Simulation summary

Q: What does DFT-LDA give for VSiC2 [P63mc]?
A: The computed energy gap is 0.0 eV.

Q: What does MACE-MPA-0 (machine-learned potential) give for MnFe2Ni9 [P4/mmm] (remark: without LO-TO splitting)?
A: The highest-frequency Γ mode without LO–TO splitting is 268 cm^-1.

Q: What does PET-OMat-S (machine-learned potential) give for CuAl3 [P4/mmm]?
A: The average volume per atom is 15 Å³/atom.

Task: estimate the DFT-LDA result for Na2MgHg [P6_3/mmc].
Answer: elastic modulus C33 33.49 GPa and elastic modulus C44 7.77 GPa

Q: What does rev-vdW-DF2 give for Sn4SSe7 [Pm] (remark: doubtful: the gap is so narrow that the bands may be inverted)?
A: The directional harmonic mean hole mass ⟨1/mh*⟩⁻¹ is 0.447 m_e.

Task: estimate the r²SCAN result for Hf2Ti3N5 [C2/m] (under biaxial strain of +2% in the (001) plane) (remark: doubtful).
Answer: E(ε) − E(0) 13.79 meV/atom

Task: estimate the DFT-LDA result for MgHg2ZnSe4 [Pmm2] (fixed MgHg2ZnS4 cell).
Answer: computed energy gap 0.3 eV

Q: What does PET-OMat-S (machine-learned potential) give for TiO2 [P3221]?
A: The average volume per atom is 20 Å³/atom.
Experiment gives TiO2 (P42/mnm) a volume of 10.39 Å³/atom (300 K, diffraction).

Q: What does PET-MAD-S 1.6 (machine-learned potential) give for MoAl2 [I4/mmm]?
A: The average volume per atom is 15 Å³/atom.

Q: What does r²SCAN give for titanium orthosilicate [P2] (uniaxial strain ∥ [010]: +0.75%)?
A: The average volume per atom is 16 Å³/atom.

Q: What does rev-vdW-DF2 give for GeSiC2 [P-6m2]?
A: The elastic modulus C13 is 3.31 GPa, the elastic modulus C33 is 27.37 GPa, the elastic modulus C44 is 7.44 GPa and the isotropic Poisson ratio (VRH) is 0.247.

Task: estimate the HSE result for Pb2SnTiO6 [Pmm2].
Answer: computed direct band gap 3.088 eV

Q: What does GGA-PBE give for Ge3C [P-6m2]?
A: The average volume per atom is 18 Å³/atom.

Task: estimate the HSE06@PBE result for HfSnSe4 [P-3m1] (under biaxial strain of +0.8% in the (0001) plane).
Answer: computed energy gap 1.0 eV

Task: estimate the MACE-MPA-0 (machine-learned potential) result for GeZrO4 [P-4m2] (remark: without LO-TO splitting).
Answer: highest-frequency Γ mode without LO–TO splitting 670 cm^-1
Measurements on GeZrO4 (I41/a) find a highest zone-centre phonon of 802 cm⁻¹ (powder, Raman spectroscopy).

Task: estimate the GGA-PBEsol result for Mn2Co2N [Cmmm].
Answer: lattice parameter a 5.640 Å, b 6.384 Å, lattice parameter c 2.752 Å, mass per unit volume 8.101 g cm⁻³, mean nearest-neighbour distance 1.879 Å and shortest N nearest-neighbour distance 1.854 Å

Task: estimate the PET-OMat-S (machine-learned potential) result for rock-salt VN [Fm-3m] (remark: without LO-TO splitting).
Answer: highest-frequency Γ mode without LO–TO splitting 350 cm^-1

Q: What does B3LYP give for In5GaP6 [P3m1]?
A: The computed direct band gap is 1.425 eV.

Q: What does DFT-LDA give for silicon(IV) selenide [P3_221]?
A: The computed direct band gap is 1.495 eV.

Q: What does PBE+D3(BJ) give for Bi4S3Te3 [R3m]?
A: The average volume per atom is 29 Å³/atom.

Task: estimate the GGA-PBEsol result for L12 FePd3 (under biaxial strain of +2.4% in the (110) plane).
Answer: density of states N(E) averaged over approximately EF ± 0.2 eV 0.935 states/eV per atom, average Fermi velocity 2.904 10⁵ m/s, spin polarisation in the vicinity of the Fermi level -47.38 %, largest atomic spin magnetic moment 3.273 Bohr magnetons, E(ε) − E(0) 16.75 meV/atom and mean in-plane stress (negative in compression) 7.836 GPa
Experimentally, unstrained FePd3 (Cu3Au type, Pm-3m) has an ordered moment of 2.7 μB (for Fe).

Q: What does PBEsol+D3(BJ) give for gallium monoarsenide [P6_3mc] (fixed InAs cell) (remark: doubtful)?
A: The elastic modulus C44 is 27.62 GPa, the isotropic Poisson ratio (VRH) is 0.068, the vL (polycrystal) is 3.889 km/s, the aggregate shear-wave velocity VS is 2.648 km/s and the Debye temperature from elastic constants is 285.7 K.
Experiment gives unstrained GaAs (F-43m) a Poisson's ratio of 0.24, a longitudinal speed of sound of 5.15 km/s and a transverse speed of sound of 3.35 km/s (single crystal, 300 K, piezoelectrically active shear mode). Experiment gives unstrained GaAs (cubic, F-43m) a Debye temperature of 344 K.

Task: estimate the PET-OMat-S (machine-learned potential) result for YGaAlN3 [Imm2] (remark: without LO-TO splitting).
Answer: highest-frequency Γ mode without LO–TO splitting 607 cm^-1

Q: What does EAM (force field) give for FeNi2 [Cmcm]?
A: The aggregate shear-wave velocity VS is 3.765 km/s and the Debye temperature from elastic constants is 570.4 K.

Task: estimate the rev-vdW-DF2 result for Pb3SeTe2 [P-6m2].
Answer: average volume per atom 35 Å³/atom

Q: What does GGA-PBE give for In4GaSb5 [Cm] (under biaxial strain of +2.4% in the (001) plane)?
A: The distance from indium to the furthest atom in its first coordination sphere is 2.922 Å and the lattice strain Δd/d0 of the (001) planes is -1.967 %.

Q: What does GGA-PBEsol give for wurtzite InN [P63mc]?
A: The average volume per atom is 16 Å³/atom.
When it is measured, the volume is 15.39 Å³/atom (diffraction).

Task: estimate the GGA-PBE result for AgAlOSe [R3m].
Answer: mass per unit volume 4.899 g cm⁻³, mean nearest-neighbour distance 2.331 Å, lattice parameter a 2.972 Å and average distance from the Ag site to its first coordination shell 2.972 Å

Q: What does r²SCAN give for HfZr2GeO8 [Amm2]?
A: The distance from zirconium to the furthest atom in its first coordination sphere is 2.059 Å.

Task: estimate the PBE+D3(BJ) result for WNbS4 [C2/m] (3 GPa).
Answer: density of states N(E) averaged over approximately EF ± 0.4 eV 0.424 states/eV per atom

Q: What does HSE06@PBE give for PF4Br [P4/nmm] (fixed PF4I cell)?
A: The computed energy gap is 3.6 eV.

Q: What does rVV10 give for Hf3VS8 [P-3m1]?
A: The average volume per atom is 22 Å³/atom.